Al$_{3}$GaTe$_{4}$ (space group I$\bar{4}$2m, No. 121)
functional: LDA
theoretical band gap: 0.00 eV

LuF$_{3}$ (lutetium fluoride) (space group P$\bar{3}$m1, No. 164), (10$\bar{1}$0) slab, 10.1 Å film
functional: HSE06@PBE
theoretical band gap: 9.20 eV

GeHf$_{2}$O$_{8}$Si (space group I$\bar{4}$, No. 82)
functional: HSE06@PBE
theoretical band gap: 6.33 eV

Al5GaAs3I3 (space group Cm)
functional: PBEsol+D3(BJ)
theoretical band gap: 0.00 eV

SSeZn$_{2}$ (11$\bar{2}$0) (space group P3m1, No. 156), 5.8 Å film
functional: PBE0+D3(BJ)-ATM
theoretical band gap: 4.26 eV

HfS$_{4}$Zr (space group C2/m, No. 12), sheet, 2 layers
functional: HSE06
theoretical band gap: 1.83 eV

SSeW (space group R3m, No. 160), sheet, 1 layer
functional: LDA
theoretical band gap: 1.84 eV
observed: SSeW (R3m): optical gap = 1.77 eV (film, 1 layer, 295 K, micro-photoluminescence peak)

Bi$_{3}$La$_{4}$Pt$_{4}$Sb (space group P$\bar{4}$3m, No. 215)
functional: PBEsol0
theoretical band gap: 0.63 eV

β-Li2SO4 (space group P21/c), (001) surface, 7.9 Å film
functional: PBEsol
theoretical band gap: 5.82 eV

ZrSn3Se8 (space group P-3m1), sheet, 1 layer
functional: PBE+D3(BJ)
theoretical band gap: 0.23 eV

Al$_{2}$N$_{5}$Sc$_{3}$ (space group R$\bar{3}$m, No. 166)
functional: PBEsol
theoretical band gap: 0.36 eV

NaCl-type rubidium hydride
functional: HSE06@PBE
theoretical band gap: 3.90 eV
observed: optical gap = 4.91 eV (at an unstated temperature, by optical transmission)

GeSc2Te4 (space group I-4m2)
functional: HSE03
theoretical band gap: 0.69 eV

Al$_{2}$SSe (space group R3m, No. 160)
functional: PBE0@PBE
theoretical band gap: 2.63 eV

BC$_{5}$Li (010) (space group Amm2, No. 38), 11.5 Å film
functional: PBEsol+D3(BJ)
theoretical band gap: 0.29 eV

Ce$_{2}$I$_{2}$Te (space group R$\bar{3}$m, No. 166), sheet, 2 layers
functional: LDA (VWN)
theoretical band gap: 0.00 eV